Computed values

When bcc molybdenum is calculated with EAM (force field), the compression modulus is 261 GPa. As measured, Mo (Im-3m) has a bulk modulus of 261 GPa (293 K).
We ran DFT-LDA on CuSn4 in Ccce, orthorhombic (ε_biax = -1% in the (001) plane) (remark: doubtful) and found that its density of states within about 0.2 eV of the Fermi energy is 0.395 states/eV per atom.
We ran MACE-MPA-0 (machine-learned potential) on SrTl in Pm-3m (+1.2% biaxial strain in the (001) plane) and found that its atomic volume is 35.5 A^3/atom. Experimentally, unstrained SrTl (Pm-3m) has a volume of 32.58 Å³/atom (diffraction).
When Pb2SnSe3 in P-3m1, trigonal (under 1 GPa) is calculated with HSE06 hybrid DFT, the theoretical minimum direct band gap is 0.457 eV. In the lab, Pb2SnSe3 (alloy, Fm-3m) shows a band gap of 0.1 eV (film, doped, 2 K, infrared Landau-level magneto-spectroscopy).
When InGaPAs in P-4m2 is calculated with GGA-PBE, the lowest Γ-point phonon frequency excluding acoustic modes (imaginary reported as negative) is 52.84 cm-1.
We ran DFT-LDA on Mn6ZnGeC2 in P4/mmm, tetragonal (under uniaxial strain of +1% in the [001] direction) and found that its theoretical bandgap energy is 0.00 eV.
We ran rSCAN on HfCrNO in R3m, rhombohedral and found that its density of states within about 0.2 eV of the Fermi energy is 0.365 states/eV per atom, its mean Fermi velocity ⟨vF⟩ is 2.950 10⁵ m/s, its spin polarization near EF is -98.13 % and its maximum site-projected spin moment is 1.309 μB.
We ran PET-OMAD-S (machine-learned potential) on hcp rhodium in P6_3/mmc, hexagonal (under uniaxial strain of -0.5% in the [0001] direction) and found that its atomic volume is 13.5 A^3/atom. As measured, unstrained Rh (Fm-3m) has a volume of 13.75 Å³/atom (diffraction).
When a sheet of MoO2 (+1% biaxial strain in its plane) is calculated with r2SCAN meta-GGA, the elastic strain energy is 4.492 meV/atom and the mean normal membrane stress (tension positive) is 3.268 N/m.
When MgSnS2 in P4mm, tetragonal is calculated with GGA-PBE, the conduction-band effective mass is 0.36 m0.
We ran GGA-PBE on Mg4Zn3O7 in R3m (at 2 GPa) and found that its cell parameter a is 3.021 Å, its c-axis lattice parameter is 51.70 Å, its mass density is 4.942 g/cm³, its mean NN distance is 2.125 Å, its shortest O–neighbor distance in the first coordination shell is 2.109 Å and its longest O bond length in the first coordination shell is 2.161 Å.
When Ga6Al2P7As in P3m1, trigonal is calculated with PET-OMAD-S (machine-learned potential), the atomic volume is 20.5 A^3/atom.
We ran PET-OMAD-S+D3(BJ) (machine-learned potential) on SnWO5 in Pm, monoclinic (sheared by +1.5% between the [001] and [010] axes) and found that its shearing stress is 0.633 GPa.
When a sheet of CdPSe3 (+2% biaxial strain in its plane) is calculated with DFT-LDA, the electron affinity is 4.78 eV.
We ran MACE-MPA-0+D3(BJ) (machine-learned potential) on Sb2Te2S in R3m, rhombohedral and found that its lowest Γ-point phonon frequency excluding acoustic modes (imaginary reported as negative) is 59.67 cm-1.
We ran r2SCAN meta-GGA on CsCl-type LiHg (under uniaxial strain of +1.5% in the [110] direction) and found that its atomic volume is 18.2 A^3/atom. Experimentally, unstrained LiHg (Pm-3m) has a volume of 17.76 Å³/atom (diffraction).
We ran GGA-PBE on indium monosulfide in Pnnm, orthorhombic and found that its unit-cell parameter b is 10.70 Å, its c-axis lattice parameter is 3.999 Å, its mass density is 4.671 g/cm³ and its mean NN distance is 2.544 Å. As measured, InS (Pnnm) has a = 4.451, b = 10.65, c = 3.946 Å (orthorhombic, single crystal, 275 K, single-crystal X-ray diffraction, on the paper's own axes) and a density of 5.18 g/cm³.
We ran HSE06@PBE on Ge2SiN4 in Cc, monoclinic (sheared by +3.6% between the [100] and [010] axes) and found that its theoretical bandgap energy is 3.64 eV.
When Ir3NiSi4 in Pm, monoclinic is calculated with SevenNet-0 (machine-learned potential), the lowest Γ-point phonon frequency excluding acoustic modes (imaginary reported as negative) is 70.45 cm-1.
We ran PBE+U on Rb3TiF7 in P4/mbm, tetragonal and found that its theoretical minimum direct band gap is 3.342 eV.
We ran PBE0 on YInAl2N4 in C2/m, monoclinic and found that its theoretical minimum direct band gap is 3.852 eV.
When HfMoS4 in P-6m2, hexagonal is calculated with PBE+D3(BJ) (remark: without LO-TO splitting), the maximum zone-center phonon frequency (no LO-TO splitting) is 428 cm-1.
When SiGe in Imm2 (-0.5% biaxial strain in the (001) plane) is calculated with GFN1-xTB (tight binding), the atomic volume is 24.2 A^3/atom.
When AlYO3 in P3m1, trigonal (under 6 GPa) is calculated with PET-OMAD-S+D3(BJ) (machine-learned potential), the lowest Γ-point phonon frequency excluding acoustic modes (imaginary reported as negative) is 158.3 cm-1.